Calculations on RbLiCd3O4 in Cm with MACE-MPA-0 (machine-learned potential) yield a volume of 16.4 Å³ per atom.

Calculations on Cu2Sc3Zn in P4/mmm (+1% [110] uniaxial strain) with DFT-LDA yield a volume of 16.4 Å³ per atom.

With AM05, we obtain for As3Ga2In in Imm2 a volume of 24.5 Å³ per atom.

Calculations on AuPdSi2Sr in I-4m2 with GGA-PBEsol yield a volume of 18.7 Å³ per atom.

With PET-OMat-S (machine-learned potential), we obtain for Al2B2Co3 in Cmmm a volume of 9.8 Å³ per atom.

Calculations on GaRhV2 in P4/mmm with MACE-MPA-0 (machine-learned potential) yield a volume of 13.8 Å³ per atom.

Measurements on unstrained GeO2 (P42/mnm) find a volume of 9.22 Å³/atom (diffraction). With GGA-PBEsol, we obtain for rutile GeO2 in P42/mnm (+1.6% uniaxial strain along [001]) a volume of 9.5 Å³ per atom.

With HSE03, we obtain for AsLaPt in I41md (biaxially strained by -1.5% in the (110) plane) a volume of 22.3 Å³ per atom.

With SevenNet-0 (machine-learned potential), we obtain for Sn2Ge4SiC in Fmm2 (+2.4% uniaxial strain along [001]) (remark: doubtful: it relaxed to a cell whose proportions differ from the given one's by over 8%) a volume of 22.6 Å³ per atom.

With optB88-vdW, we obtain for LiSb4Y2 in P-4m2 a volume of 26.4 Å³ per atom.

Calculations on Ge2NiY in R-3m with r²SCAN yield a volume of 17.7 Å³ per atom.

Calculations on Mg2Cu3Si in R-3m with HSE yield a volume of 14.3 Å³ per atom.

Calculations on Ca2Cl3F in Pmn21 with PET-MAD-S 1.6 (machine-learned potential) yield a volume of 21.4 Å³ per atom.

Measurements on unstrained Ba2InO6Ru (P-3m1) find a volume of 14.34 Å³/atom (diffraction). With SevenNet-0 (machine-learned potential), we obtain for Ba2InO6Ru in Fm-3m (biaxially strained by +0.5% in the (111) plane) (remark: not the ground state) a volume of 14.5 Å³ per atom.

Calculations on La2B in R-3m with SevenNet-l3i5 (machine-learned potential) yield a volume of 30.0 Å³ per atom.

With r2SCAN+rVV10, we obtain for rhenium selenide sulfide (ReSeS) in P2/m a volume of 19.5 Å³ per atom.

Calculations on HfTiCu4In2 in P4/mmm with OFR2 yield a volume of 15.2 Å³ per atom.

Measurements on unstrained KNbO3 (P4mm) find a volume of 12.98 Å³/atom (diffraction). With AM05, we obtain for rhombohedral perovskite potassium metaniobate (+0.5% [1-100] uniaxial strain) (remark: doubtful: the cells may differ in a second way, such as a distortion that only some of them made, so their differences needn't come from the stated change) a volume of 13.0 Å³ per atom.

Calculations on Sn6S5Se in P-3m1 with GGA-PBEsol yield a volume of 24.0 Å³ per atom.

With DFT-LDA, we obtain for LiLa2AuO2Se2 in P-4m2 (+0.8% biaxial strain in the (001) plane) a volume of 18.2 Å³ per atom.

With GGA-PBEsol, we obtain for MoN3TaW in R3 a volume of 10.2 Å³ per atom.

Measurements on unstrained CdS (P63mc) find a volume of 25.12 Å³/atom (diffraction). Calculations on wurtzite cadmium(II) sulfide (-2.25% [1-100] uniaxial strain) with OFR2 yield a volume of 24.8 Å³ per atom.

Calculations on BInN4Sc2 in Pm with GGA-PBEsol yield a volume of 12.2 Å³ per atom.

Calculations on Cs2MgSe6Y2Zn in Amm2 with PET-OMAD-S (machine-learned potential) yield a volume of 29.8 Å³ per atom.